Calculated properties

compound; symmetry; case; functional; result; measured
ordered Cd0.5Zn0.5Te; P3m1; point defect Mn_Zn, 1 in 9; DFT (PBE); "a-axis lattice constant 4.520 Å; unit-cell parameter c 7.458 Å; average bond length at the dopant site (4 nearest neighbors) 2.753 Å; ΔV/V (per-atom volumes) 0.292 %"; -
CdZnSSe; P3m1; -; r2SCAN meta-GGA; "a-axis lattice constant 4.041 Å; unit-cell parameter c 6.782 Å"; -
In2PAs; P1; -; DFT (PBE); "a-axis lattice constant 4.278 Å; cell length b 7.436 Å; unit-cell parameter c 11.33 Å"; -
Cu2Sb; P4/nmm; point defect Mg_Cu (12-fold site), 1 in 16; DFT (PBEsol); "a-axis lattice constant 3.966 Å; unit-cell parameter c 6.159 Å; average bond length at the dopant site (12 nearest neighbors) 2.747 Å; ΔV/V (per-atom volumes) 2.109 %"; -
ordered Ga0.8Al0.2As; Cm; -; DFT (PBE); "a-axis lattice constant 13.51 Å; cell length b 4.079 Å; unit-cell parameter c 9.975 Å; D_calc 4.726 g/cm3; avg. NN distance rNN 2.491 Å; lattice parameter β (conventional cell) 119.6 °"; -
CsCl-type CsH; Pm-3m; -; DFT (PBE); a-axis lattice constant 3.848 Å; a = 3.82 Å (powder, 100 K)
N6NbTa5; Cm; -; DFT (PBEsol); "a-axis lattice constant 10.36 Å; cell length b 5.793 Å; unit-cell parameter c 5.181 Å"; -
HgZnSeTe; R3m; Au substituting for Hg, 25% Au; DFT-LDA; "a-axis lattice constant 4.177 Å; unit-cell parameter c 21.27 Å; average bond length at the dopant site (4 nearest neighbors) 2.617 Å; ΔV/V (per-atom volumes) -2.642 %"; -
HgSe4SiZn; I-4; -; DFT (PBE); "a-axis lattice constant 6.001 Å; unit-cell parameter c 10.47 Å"; -
CSn; P3m1; -; DFT (PBE); "a-axis lattice constant 3.585 Å; unit-cell parameter c 9.118 Å; D_calc 6.417 g/cm3; avg. NN distance rNN 1.992 Å; closest atom–atom distance 1.551 Å"; -
CNNbV; R3m; point defect Sb_V, 14.3% Sb; DFT (PBE); "a-axis lattice constant 3.082 Å; unit-cell parameter c 15.23 Å; average bond length at the dopant site (6 nearest neighbors) 2.200 Å; ΔV/V (per-atom volumes) 3.717 %"; -
Re3W4; I4mm; -; DFT-LDA; "a-axis lattice constant 3.114 Å; unit-cell parameter c 21.84 Å"; -